First-principles data

eta-AuSn4 in Ccce by GGA-PBEsol => formation energy -0.11 eV per atom [measured: AuSn4 (phase not stated): formation enthalpy -9.25 kcal/mol (298.15 K)]
Li2SO4·H2O in P21, on the r2SCAN structure by r²SCAN with spin-orbit coupling => calculated band gap 6.48 eV
Ti2GeC MAX phase in P63/mmc by HSEsol => Debye temperature 655 K [measured: Debye temperature 728 K (211 MAX phase, from elastic constants)]
trigonal FeMo2O8Rb in P-3m1 by r²SCAN+U => spin moment of Fe 4.05 μB [measured: FeMo2O8Rb (P-3): ordered moment 3.9 μB (for Fe)]